{"compound": "ZnCl2", "space_group": "P42/nmc", "method": "r2SCAN meta-GGA", "average volume per atom [Å³ per atom]": 25, "lab value": "ZnCl2 (P21/c): volume 25.10 Å³/atom (diffraction)"}
{"compound": "trigonal I6 Sn1 V2(0001)", "space_group": "P-31m", "method": "r2SCAN+rVV10", "ionisation energy [eV]": 5.0}
{"compound": "trigonal Au3 Lu1 O6", "space_group": "P-3m1", "method": "r2SCAN meta-GGA", "high-frequency dielectric constant ε∞ (r2SCAN)": 5.81}
{"compound": "orthorhombic Ga1 Mn2 O6", "space_group": "Pnnm", "method": "r2SCAN meta-GGA", "ρ_calc [g/cm3]": 5.37, "decomposition energy ΔEd (compound minus competing phases) [meV atom⁻¹]": 101, "cohesive energy Ec [eV atom⁻¹]": 4.75, "Fermi-level density of states [per eV per atom]": 0.53}
{"compound": "In2Si2O7", "space_group": "C2/m", "method": "r2SCAN meta-GGA", "formation enthalpy [eV atom⁻¹]": -2.5}
{"compound": "monoclinic B9 Ca1 Li1(1 1 0)", "space_group": "C2/m", "method": "r2SCAN meta-GGA", "surface energy per unit area [J/m^2]": 2.0}
{"compound": "monoclinic I6 In2 Th1", "space_group": "P21/c", "method": "r2SCAN+rVV10", "magnetic moment [μ_B/atom]": 0.0}
{"compound": "NaBa2OsO6", "space_group": "Fm-3m", "method": "HSE06 hybrid DFT", "calculated E_gap [eV]": 1.1}
{"compound": "PbMg7PdSn15O40", "space_group": "Pm", "system": "(010) surface", "method": "r2SCAN meta-GGA", "surface energy per unit area [J/m^2]": 1.0}
{"compound": "trigonal N30 Ti29", "space_group": "P3m1", "method": "r2SCAN meta-GGA", "calculated E_gap [eV]": 0.0}
{"compound": "hexagonal K1 P1 Zn1", "space_group": "P63/mmc", "system": "Be_i", "method": "r2SCAN, against HSE06's band edges", "donor ionization energy [eV]": 0.51, "EA − EV [eV]": 1.41, "distance of the deepest charge transition level from the closer band edge [eV]": 0.51}
{"compound": "cubic Pt1 Sn1 Zr1", "space_group": "F-43m", "method": "r2SCAN+rVV10", "ρ_calc [g/cm3]": 10.47, "decomposition energy ΔEd (compound minus competing phases) [meV atom⁻¹]": -252, "cohesive energy Ec [eV atom⁻¹]": 6.34}
{"compound": "BiGe4Te5", "space_group": "Immm", "method": "r2SCAN+rVV10", "average volume per atom [Å³ per atom]": 28}
{"compound": "monoclinic F1 H1 O9 Zn9(1 0 0)", "space_group": "Pm", "method": "r2SCAN+rVV10", "semilocal EA [eV]": 6.70, "E_vac − E_VBM (semilocal DFT) [eV]": 8.03}
{"compound": "monoclinic Hf6 La2 N15 Y5", "space_group": "Cm", "method": "r2SCAN meta-GGA", "magnetic moment [μ_B/atom]": 0.0}
{"compound": "rhombohedral O2 Pr1 Rb1", "space_group": "R-3m", "method": "the study of doping limits (r2SCAN, against HSE06's band edges)", "p-type pinning level E_pin − E_VBM [eV]": 0.79, "n-type Fermi-level pinning position below the conduction band edge [eV]": 0.61}